DFT results

At the PBE level, the (11-20) surface of ZnInAlO4 [R3m] (4.9 Å film) shows an ionization potential of 5.7 eV.
According to PBE, a neutral Cu vacancy in CuAl2 [Cmmm] (36-atom cell, Cu-rich) (remark: doubtful: it includes the strain energy of another functional's geometry) has a formation energy of 0.8 eV.
Experimentally, KI (Fm-3m) has a formation enthalpy of -327.7 kJ/mol (298 K, thermochemical tables). According to PBE, B1 KI has a formation energy of -1.6 eV per atom.
At the MACE-MPA-0+D3(BJ) (machine-learned potential) level, the (100) facet of RbCuTe [P4/nmm] (9.4 Å film) shows a surface energy of 0.4 J/m².
According to r2SCAN, Al_Si (next to 3 N and 1 O) in BaSi6N8O [Cm] (1 in 12) has a net spin moment of the cell of 0.999 μB and a largest spin moment on one atom of 0.114 μB.
At the PBEsol level, the (11-20) facet of MnVC2 [P-6m2] (6.7 Å film) (remark: doubtful) shows a mean distance to the nearest neighbour of 1.929 Å, a distance between the film's outermost nuclei of 5.331 Å and a shortest distance between two atoms of 1.837 Å.
At the PET-OMat-S (machine-learned potential) level, TiNbCu2 [P2/m] shows a formation energy of 0.0 eV per atom.
According to PET-MAD-S 1.6 (machine-learned potential), Hf3AlN [Cmcm] has a formation energy of -1.0 eV per atom.
According to PBE, the (11-20) facet of ordered Si0.5Ge0.5 [P3m1] (5.9 Å film, hydrogen-capped) has an electron affinity of 3.2 eV.
According to PBEsol, HfTa2C3 [P-3m1] has a bulk modulus of 318 GPa.
At the rev-vdW-DF2 level, a neutral Br vacancy in GeBrI [P3m1] (27-atom cell) (remark: doubtful: the moment doesn't fit the electron count, so bands are partly filled on this k-mesh) shows a net spin moment of the cell of 0.750 μB and a largest spin moment on one atom of 0.075 μB.
At the HSE06 level, the (11-20) surface of CdZnO2 [R3m] (3.4 Å film) shows an electron affinity of 3.4 eV.
According to PBEsol, Y3AlF12 [Im-3m] has a mean electron effective mass of 0.62 electron masses.
According to HSEsol, a 2D form of NiSnBr6 [R3] (1 layer) has an ionization potential of 7.7 eV.
At the r2SCAN level, Zn2Hg2S3Se [Pmm2] shows a volume of 23 Å³ per atom.
At the PBE+D3(BJ) level, a sheet of ScAgP2S6 [P-31c] (1 layer) shows a mean distance to the nearest neighbour of 2.164 Å, a height between the outermost atoms of 3.368 Å and a lattice constant a of 6.125 Å.